{"compound": "monoclinic PdPtGeSi", "space_group": "Pc", "system": "(2+2) SL", "method": "DFT (PBE)", "energy of formation [eV/atom]": -0.51}
{"compound": "TaMoS4", "space_group": "Cm", "method": "r2SCAN+D3(BJ)", "density of states within about 0.4 eV of the Fermi level [states/eV per atom]": 0.434}
{"compound": "Co2NiPtCu4", "space_group": "P4mm", "system": "1 + 1 superlattice", "method": "DFT (PBE)", "energy of formation [eV/atom]": 0.03}
{"compound": "Ru2Co3Ni3", "space_group": "P-4m2", "method": "DFT (PBEsol)", "remark": "doubtful: it includes the strain energy of another functional's geometry", "energy of formation [eV/atom]": 0.18}
{"compound": "InGaSSe", "system": "two-dimensional (2D) nanosheet, two monolayers in the same orientation, selenium above sulfur", "method": "HSE06@PBE", "theoretical smallest direct gap [eV]": 1.961}
{"compound": "rhombohedral NaLiNb2O6", "space_group": "R3", "system": "(1+1) SL", "method": "DFT (PBE)", "volume [Å³/atom]": 11.7}
{"compound": "tetragonal SrS2", "space_group": "I4/mmm", "method": "DFT (r2SCAN)", "energy of formation [eV/atom]": -1.53}
{"compound": "monoclinic Na2Sb2S3Te", "space_group": "Cm", "method": "DFT-LDA", "energy of formation [eV/atom]": -0.65}
{"compound": "monoclinic HfZrCN", "space_group": "Pm", "system": "(2+2) SL", "method": "PET-MAD-S 1.6 (machine-learned potential)", "bulk modulus [GPa]": 210}
{"compound": "cuprite-type Ag2O", "method": "DFT (r2SCAN)", "volume [Å³/atom]": 17.9, "measured": "volume 17.98 Å³/atom (diffraction)"}
{"compound": "CdBr2", "system": "sheet, two layers, turned 180°, Br over Br", "method": "DFT-LDA", "binding energy of the two layers [J/m²]": 0.056}
{"compound": "orthorhombic Zr2MoWGe4Si4", "space_group": "Pmc21", "system": "(2+2) SL", "method": "r2SCAN+SOC", "density of states within about 0.4 eV of the Fermi level [states/eV per atom]": 0.336}
{"compound": "Ta2SiS2", "system": "sheet, two layers, turned 180°, S over S", "method": "DFT-LDA", "density of states within about 0.2 eV of the Fermi level [states/eV per atom]": 0.366}
{"compound": "Pt2NiPdGe4", "space_group": "Pm", "system": "2 + 2 superlattice", "method": "DFT (PBEsol)", "remark": "doubtful: differences from other cells or methods may come from unequal k-meshes, smearings or other settings", "density of states within about 0.4 eV of the Fermi level [states/eV per atom]": 0.320}
{"compound": "orthorhombic Cd2MgZnTe4", "space_group": "P2221", "system": "(2+2) SL", "method": "PET-OMat-S (machine-learned potential)", "bulk modulus [GPa]": 36}
{"compound": "AlAs", "method": "DFT-LDA", "volume [Å³/atom]": 22.3, "measured": "volume 22.67 Å³/atom (diffraction)"}